First-principles data

compound  symmetry  case  method  remark  result  expt.
(110) Ru2CoCuAl2 surface  P4/mmm  4.1 Å thin film  r²SCAN  doubtful  electron work function 4.50 eV  -
(001) Nb4GeSe8 surface  F-43m  5.2 Å thin film  PET-OMat-S (machine-learned potential)  -  surface energy 0.22 J/m^2  -
(11-20) BaMgZn2Ga2 surface  P-3m1  8.8 Å thin film  DFT-LDA  -  electronic DOS in a window of about ±0.2 eV centered on the Fermi energy 0.523 states/eV per atom  -
CdHg3Te4  P-4m2  Al_Hg center (site 2 of 2), 1 in every 12 substituted  r²SCAN  -  substitutional energy -0.18 eV  -
Mg2PdGa3  P63/mmc  Cd_Ga center, 1 in every 18 substituted  r2SCAN+rVV10  -  electronic DOS in a window of about ±0.4 eV centered on the Fermi energy 0.250 states/eV per atom  -
(100) Ni3Sb surface  I4/mmm  9.2 Å thin film  r²SCAN  -  calculated band gap 0.00 eV  -
Nb8RuIr3Co12  R-3m  -  GGA-PBEsol  -  ΔEf -0.24 eV/atom  -
AgAu3In4O8  R-3m  -  mBJ  -  hole effective mass mh* harmonically averaged over directions 0.614 m_0  -
(11-20) Cs2AgAuTe2 surface  P-6m2  7.1 Å thin film  r²SCAN  -  calculated smallest direct gap 1.930 eV  -
CdSnSb2  I-42d  (110) surface, 18.4 Å film  r²SCAN  -  IP 4.74 eV  -
MnZn2WO6  R3  neutral Mn_Zn center (6-fold site), simulation box of 40 atoms  r²SCAN  not the ground state  net spin magnetic moment per cell 25 μB; highest spin magnetic moment among all atomic sites 4.250 μB  -
ZrSe2  P63mc  two-dimensional crystal, N = 3 layers  LDA (VWN)  doubtful: the gap is so narrow that the bands may be inverted  me* 0.36 m_0  -
(11-20) AlBN2 surface  R3m  8.5 Å thin film  HSE  -  IP 5.78 eV  -
Sb2S3  -  neutral Sb_S center (3-fold site) in a sheet, Sb-rich case, periodic cell with 30 atoms  GGA-PBEsol  -  ΔEf 1.30 eV  -
orthorhombic PdSn  -  -  GGA-PBEsol  -  ΔEf -0.58 eV/atom  -
Nb2SSe3  P-6m2  Ta_Nb center (site 1 of 3), 1 in every 12 substituted  MACE-MPA-0 (machine-learned potential)  doubtful: it includes the strain energy of another functional's geometry  substitutional energy -0.24 eV  -
scheelite LaNbO4  -  Ta_Nb center, 1 in every 8 substituted  GGA-PBEsol  -  calculated largest Eg near the Fermi energy 4.149 eV; calculated E_LUMO − E_HOMO 4.149 eV  undoped LaNbO4 (monoclinic fergusonite, C2/c): band gap = 4.35 eV (powder, UV-vis diffuse reflectance)
Ruddlesden-Popper Ba2SnO4  I4/mmm  Ge substituting for O (next to 1 Sn), 1 in 20  r2SCAN+rVV10  -  net spin magnetic moment per cell 2 μB; highest spin magnetic moment among all atomic sites 0.716 μB  -
Co2Pd6Ni  Fmmm  (100) surface, 7.6 Å film  r²SCAN  -  electron work function 4.82 eV  -
Rh2PdSn  I4/mmm  -  PET-OMAD-S (machine-learned potential)  -  K0 198 GPa  -
Rb2Te5  C2/m  -  sX-LDA  -  calculated band gap 0.68 eV  -
(100) HfGa2 surface  Cmmm  7.9 Å thin film  r2SCAN-L  doubtful: it includes the strain energy of another functional's geometry  surface energy 1.51 J/m^2  -
GaIn2N3  Imm2  -  HSE  -  calculated band gap 1.09 eV  -
LaY4Se5  R-3m  -  GGA-PBEsol  -  electronic DOS in a window of about ±0.2 eV centered on the Fermi energy 0.513 states/eV per atom; G_VRH 35.64 GPa; E_VRH 93.76 GPa; elastic stiffness constant C11 131.5 GPa; elastic stiffness constant C12 47.13 GPa; elastic stiffness constant C13 74.73 GPa  -
Co2Pd3Ni2  R3m  -  TM  -  electronic DOS in a window of about ±0.4 eV centered on the Fermi energy 1.159 states/eV per atom; spin polarization near the Fermi level -65.60 %; highest spin magnetic moment among all atomic sites 1.990 μB  -
Fe7Ir  I4/mmm  -  r²SCAN  -  electronic DOS in a window of about ±0.4 eV centered on the Fermi energy 0.653 states/eV per atom; spin polarization near the Fermi level -49.61 %; highest spin magnetic moment among all atomic sites 2.871 μB  -
(110) Ga2Al3O8 surface  C2/m  14.5 Å thin film  HSEsol  -  electronic DOS in a window of about ±0.2 eV centered on the Fermi energy 0.342 states/eV per atom  -
La2Ir3AgGa4  P-4m2  neutral Vac_Ir center (5-fold site), 30-site supercell, all Δμ = 0 relative to the elemental phases  HSE  doubtful: it includes the strain energy of another functional's geometry  ΔEf 1.35 eV  -
WVS2Te2  P-6m2  Sb substituting for V, 1 in 4  r2SCAN+D3(BJ)  -  substitutional energy 3.03 eV  -
Cr3Ni  Pm-3n  Au_Ni center, 1 in every 8 substituted  r²SCAN  -  substitutional energy 1.13 eV  -
trigonal Se  P3121  Mn substituting for Se, 5.56% Mn  rVV10  -  net spin magnetic moment per cell 3 μB; highest spin magnetic moment among all atomic sites 3.053 μB  -
MgScGa  P-62m  (10-10) surface, 6.0 Å film  GGA-PBEsol  -  electronic DOS in a window of about ±0.2 eV centered on the Fermi energy 1.094 states/eV per atom  -